Computed values

Crystal & Symmetry & System & Functional & Remark & Result & expt. \\
\hline
O'3-NaNiO2 & C2/m & - & LDA & - & spin moment per Ni atom 0.60 Bohr magnetons & ordered moment 1 μB (monoclinic Jahn-Teller distorted layered structure, powder, for Ni, neutron diffraction) \\
P2Se5 & P21/c, No. 14 & - & r²SCANh & - & computed electronic band gap 2.19 eV & - \\
vacancy-ordered double perovskite Rb2TeBr6 & - & - & optB88-vdW & - & ΔH_f -1.10 eV/atom & - \\
delafossite CrCuO2 & - & - & r²SCAN0 & - & computed direct band gap 4.62 eV & smallest direct gap 3.24 eV (powder, 295 K, diffuse reflectance) \\
2D layered perovskite Cs3Sb2I9 & - & - & r²SCAN & - & average volume per atom 47.5 Å³/atom & volume 45.73 Å³/atom (diffraction) \\
hexagonal GaInO3 & - & - & r²SCANh & - & a-axis lattice constant 3.310 Å; lattice constant c 12.007 Å & a = 3.31, c = 12.039 Å (database record of J. Inorg. Nucl. Chem. 30) \\
cesium gadolinium mercury selenide (CsGdHgSe3) & Cmcm, No. 63 & - & optB88-vdW & - & computed electronic band gap 1.21 eV & band gap 2.54 eV (orthorhombic, single crystal, (010) face) \\
OsSb2 & Pnnm & - & LDA & - & average volume per atom 20.9 Å³/atom & volume 21.26 Å³/atom (diffraction) \\
Na2Be4B4O11 & P1, No. 1 & at the r²SCAN equilibrium geometry & B3LYP & - & computed direct band gap 7.17 eV & - \\
spinel CdCr2Se4 & Fd-3m & - & LAK & - & bulk modulus B_0 68 GPa & bulk modulus 81 GPa (powder, 300 K, synchrotron XRD in helium) \\
orthorhombic FeGdO3 & - & r2SCAN+rVV10 optimized structure & HSE & on the structure from r²SCAN+rVV10, of the electrons alone, at long wavelengths & RI 2.26; optical birefringence 0.0398 & - \\
δ-TaN & Fm-3m & - & r²SCAN+rVV10 & - & average volume per atom 10.6 Å³/atom & TaN (P6/mmm): volume 11.28 Å³/atom (diffraction) \\
inverse spinel TiFe2O4 & Imma, No. 74 & - & BLYP & - & spin moment per Fe atom 3.23 Bohr magnetons & TiFe2O4 (phase not stated): ordered moment 4.2 μB (for Fe, 4.2 K) \\
α-Zn3P2 & - & - & r²SCAN0 & - & computed direct band gap 2.04 eV & band gap 1.5 eV \\
K2EuGeSe5 & P21/c & - & GGA-PBEsol & - & a-axis lattice constant 11.773 Å; length of lattice vector b 9.873 Å; lattice constant c 8.732 Å; interaxial angle β 89.74 deg & - \\
demicheleite-(Br) (BiSBr) & Pnma & - & revPBE & it relaxed far from the starting structure & average volume per atom 41.1 Å³/atom & volume 26.00 Å³/atom (diffraction) \\
rhombohedral Sb2Te3 & R-3m & - & r²SCAN & - & static dielectric constant ε_0 145.0 & static permittivity 36.5 (trigonal, along c) \\
iridium selenide (IrSe2) & Pnma, No. 62 & - & AM05 & - & average volume per atom 19.4 Å³/atom & volume 19.35 Å³/atom (diffraction) \\
PbF2 & Fm-3m & - & vdW-DF-cx & - & elastic stiffness constant C33 108 GPa; elastic stiffness constant C44 21.2 GPa; elastic stiffness constant C66 21.2 GPa & C44 24.54 GPa (cubic, single crystal, 300 K) \\
iron oxide (FeO) & Fm-3m, No. 225 & - & LAK & - & spin moment per Fe atom 3.55 Bohr magnetons & ordered moment 4.03 μB (for Fe, for the composition Fe₀.₉₉O, at 8 K, by neutron diffraction, on a powder) \\
europium gallium selenide (EuGa2Se4) & Fddd, No. 70 & - & optB88-vdW & - & spin moment per Eu atom 6.83 Bohr magnetons & - \\
gamma-AlTi & - & - & r²SCAN & - & isotropic modulus of rigidity 76.3 GPa; isotropic Young's modulus 187 GPa; polycrystalline Poisson's ratio ν 0.228; elastic stiffness constant C11 207 GPa; elastic stiffness constant C12 62.7 GPa; elastic stiffness constant C13 81.4 GPa & AlTi (γ, P4/mmm): shear modulus 70.1 GPa, Young's modulus 175 GPa, Poisson's ratio 0.238 \\
rubidium gold chloride (RbAuCl4) & C2/c, No. 15 & - & r²SCAN0 & - & computed direct band gap 4.27 eV & - \\
sodium manganese fluoride (NaMnF3) & Pnma, No. 62 & - & BEEF-vdW & - & isotropic modulus of rigidity 25.5 GPa; isotropic Young's modulus 66.9 GPa; polycrystalline Poisson's ratio ν 0.310; elastic stiffness constant C11 104 GPa; elastic stiffness constant C12 39.0 GPa; elastic stiffness constant C13 48.0 GPa & - \\
copper hydride (CuH) & P63mc, No. 186 & - & PBE+D3 & - & ΔH_f 0.13 eV/atom & formation enthalpy 5.1 kcal/mol, or 0.111 eV/atom (298 K) \\
sodium vanadium oxide (NaV2O4) & C2/c, No. 15 & - & revPBE+D3 & - & compressional wave velocity v_p 5.93 km/s; shear wave velocity 3.28 km/s; Debye characteristic temperature 431 K & - \\
KCN & Pmmn & - & HSE & - & a-axis lattice constant 4.241 Å; length of lattice vector b 6.179 Å; lattice constant c 5.299 Å & a = 4.2 Å (neutron diffraction, on the paper's own axes) \\
C15 YFe2 & Fd-3m & - & HSEsol & - & magnetization M 1.30 μB per atom & saturation moment per atom 0.9333 μB \\
CuAl2-type FeGe2 & - & - & r²SCAN0 & - & a-axis lattice constant 6.010 Å; lattice constant c 4.946 Å & a = 5.9, c = 4.94 Å (tetragonal) \\
AuI & P42/ncm & - & PBE+D3 & - & a-axis lattice constant 4.266 Å; lattice constant c 13.799 Å & a = 4.35 Å (AuI type, tetragonal) \\
AlB2-type MnB2 & P6/mmm, No. 191 & - & B3LYP & - & a-axis lattice constant 3.027 Å; lattice constant c 3.185 Å & a = 3.007, c = 3.037 Å (AlB2 type) \\
Mn-Pt compound MnPt & P4/mmm, No. 123 & - & LAK & - & a-axis lattice constant 2.926 Å; lattice constant c 3.630 Å & a = 2.83, c = 3.665 Å (L1_0, primitive tetragonal cell) \\